{"formula": "S2 Se2 Sn1 Zr1", "sg": "P3m1", "xc": "PBE+D3(BJ)", "density of electronic states g(E) within roughly 0.2 eV on either side of the Fermi level [states/eV per atom]": 0.347}
{"formula": "Ti2SiGe", "sg": "Pmma", "xc": "r2SCAN meta-GGA", "density of electronic states g(E) within roughly 0.2 eV on either side of the Fermi level [states/eV per atom]": 0.376}
{"formula": "Al3 As1 B2 P4", "sg": "R3m", "xc": "PET-MAD-S 1.6 (machine-learned potential)", "bulk modulus B_0 [GPa]": 94}
{"formula": "Au1 I1 Te1", "sg": "P2_1/c", "case": "-3% biaxial strain in the (010) plane", "xc": "SevenNet-l3i5+D3(BJ) (machine-learned potential)", "remark": "doubtful: it relaxed to a cell whose proportions differ from the given one's by over 8%", "E_strained − E_unstrained [meV per atom]": 5.971, "mean in-plane stress (negative in compression) [GPa]": -1.122}
{"formula": "Mo5 N8 W3", "sg": "Pm", "xc": "DFT-LDA", "ΔH_f [eV atom⁻¹]": -0.73}
{"formula": "FeCo4Ni3", "sg": "P3m1", "case": "+5.4% shear strain between [11-20] and [1-100]", "xc": "MEAM (force field)", "E_strained − E_unstrained [meV per atom]": 9.622, "tangential stress [GPa]": 4.753}
{"formula": "B2 Fe5 Si1", "sg": "I4/mcm", "case": "-0.75% uniaxial strain along [001]", "xc": "AM05", "density of electronic states g(E) within roughly 0.4 eV on either side of the Fermi level [states/eV per atom]": 0.905, "spin polarization near the Fermi level [%]": -41.97, "highest spin magnetic moment among all atomic sites [Bohr magnetons]": 2.062}
{"formula": "Nb1 Si2 Ti1", "sg": "Fm-3m", "xc": "MACE-MPA-0 (machine-learned potential)", "average volume per atom [A^3/atom]": 16.1}
{"formula": "Fe3Pt2Co3", "sg": "P-4m2", "xc": "DFT (PBEsol)", "magnetic moment [μB per atom]": 1.75}
{"formula": "O3 Pb2 Zn1", "sg": "C2/m", "case": "on the lattice of Sn2ZnO3", "xc": "r2SCAN meta-GGA", "mean NN distance [angstrom]": 2.082, "avg. NN distance at the Pb site (4 neighbors) [angstrom]": 2.295}
{"formula": "magnesium dititanate (MgTi2O5)", "sg": "Cmc2_1", "xc": "DFT (PBE)", "mass density [g/cm3]": 3.564, "mean NN distance [angstrom]": 1.926, "length of lattice vector a [angstrom]": 3.766, "unit-cell parameter b [angstrom]": 9.951, "length of lattice vector c [angstrom]": 9.947, "minimum nearest-neighbour distance for Ti [angstrom]": 1.871, "experimental value": "MgTi2O5 (Cmcm): density = 3.66 g/cm³"}
{"formula": "Ir1 Pt1 Ru2 Si4", "sg": "Pm", "xc": "DFT (PBE)", "average volume per atom [A^3/atom]": 14.1}
{"formula": "N3 Nb1 Ta2", "sg": "P-6", "xc": "DFT (PBEsol)", "average volume per atom [A^3/atom]": 11.2}
{"formula": "MoSSe", "case": "sheet, +2% biaxial strain in its plane", "xc": "DFT (PBE)", "remark": "doubtful", "electron affinity [eV]": 4.03}
{"formula": "Ga1 In1 O3", "sg": "R3c", "case": "+0.8% biaxial strain in the (11-20) plane", "xc": "r2SCAN meta-GGA", "average volume per atom [A^3/atom]": 11.2, "experimental value": "unstrained Ga1 In1 O3 (P63/mmc): volume = 11.42 Å³/atom (diffraction)"}
{"formula": "hexagonal dicobalt germanide", "sg": "P6_3/mmc", "xc": "WC", "density of electronic states g(E) within roughly 0.2 eV on either side of the Fermi level [states/eV per atom]": 1.044}
{"formula": "LiCd5O3F5", "sg": "R3m", "xc": "SevenNet-l3i5+D3(BJ) (machine-learned potential)", "average volume per atom [A^3/atom]": 15.3}
{"formula": "Co6 Ta1 Ti1", "sg": "P4/mmm", "case": "+2.25% shear strain between [110] and [001]", "xc": "r2SCAN meta-GGA", "density of electronic states g(E) within roughly 0.2 eV on either side of the Fermi level [states/eV per atom]": 0.801, "E_strained − E_unstrained [meV per atom]": 3.292, "tangential stress [GPa]": 4.109}
{"formula": "Al1 Cd1 In1 O4", "sg": "R3m", "case": "-2% uniaxial strain along [0001]", "xc": "DFT (PBE)", "length of lattice vector a [angstrom]": 3.388, "length of lattice vector c [angstrom]": 26.72, "mass density [g/cm3]": 5.966, "mean NN distance [angstrom]": 2.006, "distance from aluminum to the closest atom in its first coordination shell [angstrom]": 1.837, "maximum first-shell Al–neighbour separation r_max [angstrom]": 1.957}
{"formula": "Zr2WVO8", "sg": "Cmmm", "case": "-1.5% biaxial strain in the (001) plane, other dimensions held", "xc": "DFT (PBEsol)", "density of electronic states g(E) within roughly 0.4 eV on either side of the Fermi level [states/eV per atom]": 0.459, "spin polarization near the Fermi level [%]": 73.90, "highest spin magnetic moment among all atomic sites [Bohr magnetons]": 1.573, "E_strained − E_unstrained [meV per atom]": 6.808, "mean in-plane stress (negative in compression) [GPa]": -6.087}
{"formula": "Al1 In2 O6 Y1", "sg": "P3m1", "case": "at 9 GPa", "xc": "DFT-LDA", "remark": "doubtful", "hole conductivity effective mass (directional harmonic mean) [m_e]": 6.600}
{"formula": "F12 K3 Rb1 V2", "sg": "P-4m2", "xc": "r2SCAN meta-GGA", "magnetic moment [μB per atom]": 0.11}
{"formula": "Ga9 Ni2 Sr1", "sg": "P6/mmm", "xc": "DFT (PBE)", "length of lattice vector a [angstrom]": 8.003, "length of lattice vector c [angstrom]": 3.959}
{"formula": "CsCl-type SiRu", "sg": "Pm-3m", "case": "+0.8% biaxial strain in the (001) plane", "xc": "AM05+SOC", "calculated E_g [eV]": 0.00, "experimental value": "unstrained SiRu (P213): band gap = 0.26 eV (electrical transport)"}
{"formula": "InGa3Se3S", "sg": "P3m1", "xc": "vdW-DF-cx", "average volume per atom [A^3/atom]": 25.1}
{"formula": "CsBrF", "sg": "I4/mmm", "xc": "DFT (PBEsol)", "length of lattice vector a [angstrom]": 4.279, "length of lattice vector c [angstrom]": 19.60, "mass density [g/cm3]": 4.291, "mean NN distance [angstrom]": 2.570}
{"formula": "N2 Nb1 Ti1", "sg": "C2/m", "case": "-0.75% uniaxial strain along [010]", "xc": "rSCAN", "density of electronic states g(E) within roughly 0.2 eV on either side of the Fermi level [states/eV per atom]": 0.413, "E_strained − E_unstrained [meV per atom]": 0.789, "uniaxial stress σ (positive in tension) [GPa]": -2.809}
{"formula": "Ag1 Cd1 O4 V1", "sg": "Pnma", "case": "-1.2% uniaxial strain along [001]", "xc": "DFT (PBE)", "hole conductivity effective mass (directional harmonic mean) [m_e]": 2.304, "E_strained − E_unstrained [meV per atom]": 0.511, "uniaxial stress σ (positive in tension) [GPa]": -0.947}
{"formula": "O4 Sn1 Zr1", "sg": "Cmmm", "xc": "rigid-ion Morse (force field)", "average volume per atom [A^3/atom]": 12.4}
{"formula": "InGaAl2Se6", "sg": "Cm", "case": "+2.4% biaxial strain in the (001) plane", "xc": "HSE06@PBE", "calculated E_g [eV]": 2.01}
{"formula": "As1 B3 Sb2", "sg": "Imm2", "case": "+1.5% biaxial strain in the (001) plane", "xc": "DFT (PBEsol)", "electron effective mass m* [m_e]": 0.30}
{"formula": "As1 B1 In1 P1", "sg": "P3m1", "case": "-1.6% biaxial strain in the (10-10) plane", "xc": "DFT (PBEsol)", "average volume per atom [A^3/atom]": 18.7}